Computed values

| compound | symmetry | system | functional | volume [Å³/atom] | lab value |
|---|---|---|---|---|---|
| intermetallic Mo3Zn | Pm-3n | - | LDA | 14.3 | - |
| TaS2 | R-3m | at 1.5 GPa | r2SCAN+D3(BJ) | 18.9 | TaS2 (Fmm2) at ambient pressure: volume = 35.06 Å³/atom (diffraction) |
| ordered Ba1.5Ca0.5Ag2SeTeF2 | I4mm | +1.6% biaxial strain in the (001) plane | HSE06 | 23.3 | - |
| V5Ir | Cmmm | at 8 GPa | rVV10 | 13.2 | - |
| VI3 (vanadium(III) iodide) | C2/m | - | rVV10 | 34.6 | - |
| intermetallic RbMg4Bi3 | P4/mmm | - | r2SCAN | 32.7 | - |
| C7H6ClNO4S | P-1 | -1.5% uniaxial strain along [001] | PET-OMat-S+D3(BJ) (machine-learned potential) | 10.8 | unstrained C7H6ClNO4S (P-1): volume = 11.39 Å³/atom (298 K, diffraction) |
| In5GaSb5As | P3m1 | - | vdW-DF-cx | 33.3 | - |
| intermetallic Ni2CuSn | Pmmn | - | PET-OMat-S (machine-learned potential) | 13.3 | Ni2CuSn (Fm-3m): volume = 13.05 Å³/atom (diffraction) |
| Ag2BeSSiTe3 | P1 | - | rSCAN | 25.6 | - |
| ordered Ga0.625Al0.375Sb | R3m | - | PET-OMAD-S (machine-learned potential) | 28.7 | - |
| HfZrPt2AlBi | I-4 | - | r2SCAN | 21.2 | - |
| intermetallic Fe2Ni7 | P-62m | - | EAM (force field) | 10.9 | - |
| ordered Cs1.5Rb0.5S | P-4m2 | - | LDA | 39.5 | - |
| intermetallic NiRh2Cu5 | Pmmm | - | PBEsol | 11.9 | - |
| La6C2InSb | Fm-3m | - | PBEsol | 27.2 | - |
| Cs2KPb2Cl8 (cesium potassium lead chloride) | P-1 | - | PET-MAD-S 1.6 (machine-learned potential) | 47.3 | - |
| HgSn4Se5 (mercury tin selenide) | R-3m | - | r2SCAN | 26.5 | - |
| Se2S | P21 | -3.6% biaxial strain in the (001) plane | HSE06+D3 | 27.8 | - |
| intermetallic Pd7Pb | Fm-3m | at 6 GPa | r2SCAN | 15.3 | - |
| InBi (indium monobismuthide) | C2/m | - | PBEsol | 29.0 | InBi (P4/nmm): volume = 29.88 Å³/atom (diffraction) |
| intermetallic Pt3PdCo4 | P4mm | spins ferromagnetic | LDA | 12.5 | - |
| AgCu3Ga3 | I4mm | - | r2SCAN+SOC | 14.2 | - |
| wurtzite ZnSe | P63mc | +3% uniaxial strain along [11-20] | r2SCAN | 23.0 | unstrained ZnSe (P63mc): volume = 22.39 Å³/atom (diffraction) |
| C2Ge2HfSi3 | P-4m2 | - | WC | 15.1 | - |
| AlAs4In5P2 | P4mm | - | PBEsol | 21.2 | - |
| HfN (hafnium mononitride) | P-62m | +3% biaxial strain in the (0001) plane | AM05 | 13.1 | unstrained HfN (Fm-3m): volume = 11.53 Å³/atom (diffraction) |
| AcAgTeO6 | P312 | - | SevenNet-l3i5 (machine-learned potential) | 15.2 | - |
| Zn2SiO4-V | Imma | +3% biaxial strain in the (001) plane | rigid-ion Morse (force field) | 9.9 | unstrained Zn2SiO4 (Imma): volume = 9.90 Å³/atom (diffraction) |
| intermetallic PtZn8 | I4/mmm | +1% biaxial strain in the (001) plane | PBEsol | 13.9 | - |
| InCuPbS3 (indium copper lead sulfide) | Cmcm | - | r2SCAN | 21.0 | - |
| intermetallic Sr4Ni3PdIn4 | Pm | - | PBEsol | 22.9 | - |